First-principles data

tetragonal SnMgO2 (space group P4mm); LDA; formation energy: -1.99 eV/atom
low quartz (SiO2), ε_biax = -1.5% in the (0001) plane; Vashishta (force field); volume: 12.3 Å³/atom [measured: unstrained SiO2 (P3121): volume 12.58 Å³/atom (diffraction)]
monoclinic Au2CoSn (space group C2/m), P = 0.5 GPa; GGA-PBEsol; density of states within about 0.2 eV of the Fermi level: 0.977 states/eV per atom; mean Fermi velocity: 2.779 10⁵ m/s; spin polarisation near the Fermi level: -70.16 %; largest spin moment on one atom: 1.715 μB
Cd2Sn2SSe3 (space group R3m); HSE; computed smallest direct gap: 0.826 eV
orthorhombic SbSBr (space group Pnma), ε_biax = +2.4% in the (100) plane; PBE+D3(BJ) (remark: doubtful: the k-points may have missed a band edge, or a crossing of bands); electron effective mass: 0.40 m_e
tetragonal ordered Hf0.75Zr0.25O2 (space group P-42m), -0.5% uniaxial strain parallel to [001]; GGA-PBE; volume: 11.3 Å³/atom
Sn4C3Ge (space group P3m1), -1.5% biaxial strain in the (11-20) plane; r²SCAN; density of states within about 0.2 eV of the Fermi level: 0.191 states/eV per atom
monoclinic ordered In0.4Al0.6As (space group C2), ε_biax = -1% in the (001) plane; GGA-PBE; computed smallest direct gap: 0.852 eV
hexagonal TaNb5C6 (space group P-6m2); PET-OMAD-S (machine-learned potential); volume: 11.3 Å³/atom
cubic Sn (space group Pm-3m); LDA; shear modulus (Hill average): 16.07 GPa; Young's modulus (Hill average): 44.05 GPa; elastic constant C11: 130.6 GPa; elastic constant C12: 19.72 GPa; elastic constant C44: 4.58 GPa; Poisson's ratio (Hill average): 0.370 [measured: Sn (I41/amd): shear modulus 19 GPa (single crystal), Young's modulus 44.3 GPa (tensile), Poisson's ratio 0.33 (293 K, annealed)]
trigonal AuCu2I3 (space group P3m1); GGA-PBE (remark: doubtful: it includes the strain energy of another functional's geometry); formation energy: -0.14 eV/atom
24R-SiC (space group R3m), ε_biax = -0.5% in the (0001) plane; GGA-PBEsol; lattice constant a: 3.066 Å; lattice constant c: 60.51 Å; density: 3.245 g/cm³; mean distance to the nearest neighbour: 1.879 Å; shortest distance from C to its first shell of neighbours: 1.879 Å; longest distance from C to its first shell of neighbours: 1.893 Å [measured: unstrained SiC (21R, R3m): a = 3.08, c = 52.89 Å; unstrained SiC (hexagonal or cubic): density 3.217 g/cm³]
trigonal ordered CdSe0.5Te0.5 (space group P3m1), ε_biax = +0.8% in the (0001) plane; GGA-PBE; lattice constant a: 4.568 Å; lattice constant c: 7.372 Å; density: 5.377 g/cm³; mean distance to the nearest neighbour: 2.741 Å; shortest distance from Te to its first shell of neighbours: 2.833 Å; longest distance from Te to its first shell of neighbours: 2.871 Å
orthorhombic Ba2SrTi2SnO9 (space group Cmmm); GGA-PBE; density: 5.997 g/cm³; mean distance to the nearest neighbour: 2.161 Å; lattice constant a: 5.736 Å; lattice constant c: 4.057 Å
orthorhombic Zn3S2Se (space group C222), +1.2% uniaxial strain parallel to [010]; GLLB-SC; computed smallest direct gap: 1.913 eV
CoRhAl4 (space group R-3m); PET-OMat-S (machine-learned potential); shear modulus (Hill average): 33.91 GPa; Young's modulus (Hill average): 92.79 GPa; elastic constant C11: 164.0 GPa; elastic constant C12: 90.95 GPa; elastic constant C13: 95.30 GPa; elastic constant C33: 164.8 GPa
rhombohedral BeGeAs2 (space group R3m); LDA; volume: 19.4 Å³/atom
Mo2Se3Te, sheet; PET-OMAD-S (machine-learned potential); formation energy: -0.58 eV/atom
tetragonal Na3VO4 (space group I-42m), ε_biax = +0.8% in the (001) plane; SevenNet-l3i5 (machine-learned potential); volume: 15.6 Å³/atom
hexagonal ordered Ta0.5Nb0.5N (space group P-6m2); r²SCAN; density of states within about 0.2 eV of the Fermi level: 0.045 states/eV per atom
trigonal MnZn4S5 (space group P3m1); GGA-PBEsol; largest spin moment on one atom: 4.181 μB
tetragonal ordered Sn0.5Ge0.5Te (space group P4/mmm), +2% biaxial strain in (100), no Poisson relaxation; PET-OMat-S (machine-learned potential); lowest optical phonon at the zone centre (negative if imaginary): -112.8 cm⁻¹
tetragonal Ga4PNSb2 (space group I-4); PET-OMat-S (machine-learned potential); formation energy: -0.15 eV/atom
cubic LaPtSn (space group F-43m), cell parameters taken from ThPtSn; GGA-PBEsol; density of states within about 0.2 eV of the Fermi level: 1.824 states/eV per atom; mean Fermi velocity: 1.792 10⁵ m/s